DFT results

DFT (r2SCAN) predicts that Ti3GaN (space group R-3m) has an atomic volume of 13.8 Å³/atom. DFT (PBEsol) gives RbAg3Se2 (space group P-3m1) an atomic volume of 29.8 Å³/atom. When RbAg3Se2 (C2/m) is measured, the volume is 24.75 Å³/atom (diffraction). DFT (r2SCAN) predicts that TiCo2As2 (space group P-3m1) has an atomic volume of 14.5 Å³/atom. DFT (PBEsol) gives UOS (space group P4/nmm) an atomic volume of 15.4 Å³/atom. As measured, UOS (P4/nmm) has a volume of 16.48 Å³/atom (diffraction). DFT (r2SCAN) gives TaNb3As4Se4 (space group C2) an atomic volume of 19.0 Å³/atom. SevenNet-l3i5 (machine-learned potential) predicts that CaLaZn (space group I4mm) has an atomic volume of 30.9 Å³/atom. PET-OMat-S (machine-learned potential) gives IrRh5Pt2Al8 (space group Fmmm) an atomic volume of 13.9 Å³/atom. DFT (PBEsol) predicts that Hg2InSe (space group C2/m) has an atomic volume of 27.4 Å³/atom.